DFT results

According to r2SCAN+rVV10, CsBe₂SbBr₈ in R3̄ has a theoretical band gap of 2.97 eV.
According to hybrid DFT (HSE06), SrEuVO₂Br₂ in I4mm has a sizes of the largest moments within atomic spheres (Eu) of 6.82 μB and a sizes of the largest moments within atomic spheres (V) of 2.12 μB.
At the DFT (r2SCAN) level, La3Pd3In2Sn in Amm2 shows a states at the Fermi level per eV per atom of its element (Sn 5p) of 0.53.
At the DFT (r2SCAN) level, Ra2YOsO6 in Fm-3m shows a sizes of spin moments (with spin-orbit coupling, Os) of 1.30 μB.
At the DFT (r2SCAN) level, Cr₅Rh₆Ge in Immm shows a plasma frequency of 2.73 eV, a rms Fermi velocity of 2.25 ×10⁵ m/s, a resistivity times mean free path of 16.3 ×10⁻¹⁶ Ω m², a lowest plasma frequency of 1.94 eV, a highest plasma frequency of 3.08 eV and a resistivity times mean free path along best axis of 12.7 ×10⁻¹⁶ Ω m².
According to DFT (r2SCAN), Zr2NiIr2CuAl2 in P-4m2 has a mean Bader charge (Zr) of 1.67 e, a mean Bader charge (Ni) of -0.60 e, a mean Bader charge (Ir) of -2.74 e, a mean Bader charge (Cu) of -0.53 e and a mean Bader charge (Al) of 1.63 e.
At the DFT (r2SCAN) level, Bi₄Mg(P₂O₇)₄ in P1 shows a nearest neighbours (P–O) of 1.49 Å, a nearest neighbours (Mg–O) of 1.94 Å and a nearest neighbours (Bi–O) of 2.10 Å.
At the DFT (r2SCAN) level, the 151Eu Mössbauer spectrum of EuB2Se4 in I422 shows an isomer shift against EuF3 (Eu) of -13.4 mm/s, a quadrupole coupling (Eu) of 7.51 mm/s, a field gradient Vzz (Eu) of 5.98 ×10²¹ V/m² and a field gradient's asymmetry (Eu) of 0.00.
According to DFT (r2SCAN), CaRu₂Sn₂B in P4/mmm has a theoretical band gap of 0.00 eV.
When BiHg4S2Cl5 (P21) is measured, the band gap is 2.52 eV (powder, diffuse reflectance). According to hybrid DFT (HSE06), BiHg₄S₂Cl₅ in P2₁ has a theoretical band gap of 3.26 eV.
At the DFT (r2SCAN) level, Mg₆Zn₅Ga in Cmmm shows a permittivity at 633 nm (ε1) of -26 and a permittivity at 633 nm (ε2) of 7.7.
According to DFT (r2SCAN), MgIrIn2 in Cmcm has a quadrupole coupling size (In) of 178 MHz and a highest NQR line (In) of 28.0 MHz.